DFT results

Q: What does HSE06 give for AgTe3I in Pma2?
A: The theoretical band gap is 1.4 eV.

Q: What does HSE06 give for C₂GaKN₄ in C2/m, No. 12?
A: The theoretical band gap is 3.7 eV.

Q: What does HSE06 give for As₃Be₃LiNa₂ in P3m1, No. 156?
A: The theoretical band gap is 1.8 eV.

Task: estimate the HSE06 result for Ba₂O₈SrV₂ in R3m, No. 160.
Answer: theoretical band gap 5.3 eV

Task: estimate the HSE06 result for NaLaS₂ (sodium lanthanum disulfide) in P6₃/mmc, No. 194.
Answer: theoretical band gap 3.1 eV

Task: estimate the HSEsol result for As₄K₇Ta in Pmn2₁, No. 31.
Answer: theoretical band gap 1.8 eV
Experiment gives it a band gap of 1.8 eV.

Task: estimate the r²SCAN+rVV10 result for Zr2SnO2Se4 in P-3m1.
Answer: theoretical band gap 0.9 eV

Task: estimate the r2SCAN result for Na₂CrO₄ (sodium chromate(VI)) in I4̄2d, No. 122.
Answer: theoretical band gap 3.2 eV